Calculated properties

Ag2Rh3Zn (P4/mmm) by LAK (remark: doubtful: it includes the strain energy of another functional's geometry) → formation energy 0.12 eV per atom
AgNaSe (Cmme, no. 67) by PET-MAD-S 1.6+D3(BJ) (machine-learned potential) (remark: doubtful: it relaxed to a cell whose proportions differ from the given one's by over 8%) → formation energy -0.67 eV per atom
GeMg2S4 (Fd-3m, no. 227) by SevenNet-0+D3(BJ) (machine-learned potential) → formation energy -1.04 eV per atom
HgI4Li2 (P-42m, no. 111) by r2SCAN (remark: doubtful: it includes the strain energy of another functional's geometry) → formation energy -1.09 eV per atom
Ag2BGaO4 (I-4, no. 82) by HSE06 → formation energy -1.38 eV per atom
AsN3Nb2Ta2 (Pmm2, no. 25) by r2SCAN → formation energy -0.91 eV per atom
Zn3Ir (I4/mmm) by HSE06 → formation energy -0.28 eV per atom
AlO4ScZn (R3m, no. 160) by rVV10 → formation energy -2.95 eV per atom
Na3PO4 (sodium orthophosphate) (I-42m, no. 121) by LDA → formation energy -2.41 eV per atom; vs measured: Na3PO4 (tetragonal, P-421c): formation enthalpy -1917 kJ/mol, or -2.484 eV/atom (298 K)
SrCaBi2B2S8 (Cm) by PET-OMAD-S (machine-learned potential) (remark: doubtful: it relaxed to a cell whose proportions differ from the given one's by over 8%) → formation energy -0.90 eV per atom
vanadium aluminium carbide MAX phase (P6_3/mmc, no. 194) by rVV10 → formation energy -0.50 eV per atom; vs measured: formation enthalpy -188 kJ/mol, or -0.488 eV per atom (give or take 0.037, at 298 K, from a reaction's equilibrium temperature)
CdMg5SSe3Te2 (Pmm2, no. 25) by vdW-DF2 → formation energy -1.03 eV per atom
AgCuGeS4Zn (I-4, no. 82) by PET-OMAD-S (machine-learned potential) → formation energy -0.43 eV per atom
CsNO2 (caesium nitrite) (C2, no. 5) by LDA → formation energy -1.19 eV per atom; vs measured: CsNO2 (Pm-3m): formation enthalpy -369.45 kJ/mol, or -0.95727 eV/atom (298.15 K)
ordered InP0.25As0.75 (Pmm2, no. 25) by r2SCAN+D3(BJ) → formation energy -0.36 eV per atom
ordered Cs0.5Na0.5Cl (P4/nmm, no. 129) by optPBE-vdW → formation energy -2.10 eV per atom
Rh2ScZr (Fm-3m, no. 225) by LDA → formation energy -0.91 eV per atom
ordered In0.25Ga0.75P0.25Sb0.75 (Pmm2, no. 25) by r2SCAN+rVV10 (remark: doubtful: it includes the strain energy of another functional's geometry) → formation energy -0.19 eV per atom
AlSnTa (Imma, no. 74) by WC → formation energy 0.11 eV per atom
ordered HgS0.25Se0.75 (P3m1, no. 156) by MS-PBEl (remark: doubtful: it includes the strain energy of another functional's geometry) → formation energy -0.15 eV per atom
Al6AuBa (P4/mmm, no. 123) by r2SCAN → formation energy -0.35 eV per atom
t-lanthanum orthoniobate by MACE-MPA-0 (machine-learned potential) → formation energy -3.28 eV per atom
Ag2Al4CuRh (P3m1, no. 156) by PBEsol → formation energy -0.32 eV per atom
ordered RbCaAs0.5Sb0.5 (P4mm, no. 99) by PBEsol → formation energy -0.82 eV per atom